Task: estimate the DFT-r2SCAN result for Re2WV2 (I4mm) (no spin).
Answer: V/N 14.2 Å³ per atom

Task: estimate the DFT-r2SCAN result for ZnCuBaAs2 (P4/nmm).
Answer: V/N 22.0 Å³ per atom

Task: estimate the DFT-HSE06 result for potassium metaborate (KBO2) (R32).
Answer: V/N 16.1 Å³ per atom
Experiment gives KBO2 (R-3c) a volume of 14.37 Å³/atom (diffraction).

Task: estimate the r2SCAN+rVV10 result for SiC2F5 (P1).
Answer: V/N 13.4 Å³ per atom

Task: estimate the DFT-HSE06 result for barium sulfate (BaSO4) (C2/c).
Answer: V/N 14.5 Å³ per atom
In experiments on BaSO4 (Pnma), the volume is 14.44 Å³/atom (diffraction).

Task: estimate the r2SCAN+U result for VAgF6 (R-3).
Answer: V/N 13.9 Å³ per atom

Task: estimate the DFT-HSE06 result for Sc2Se2S (C2/m).
Answer: V/N 23.6 Å³ per atom

Q: What does DFT-r2SCAN give for barite-type barium manganate?
A: The V/N is 15.2 Å³ per atom.
Experiment gives it a volume of 15.10 Å³/atom (diffraction).

Q: What does HSE06+D3 give for CH5PO (C2/m)?
A: The V/N is 10.0 Å³ per atom.

Q: What does DFT-PBE give for CsGaO2 (I-42d)?
A: The V/N is 18.4 Å³ per atom.

Task: estimate the DFT-r2SCAN result for half-Heusler SnAuLu.
Answer: V/N 24.1 Å³ per atom
In the lab, it shows a volume of 23.58 Å³/atom (diffraction).

Task: estimate the DFT-PBE result for WTiB2 (Amm2).
Answer: V/N 10.3 Å³ per atom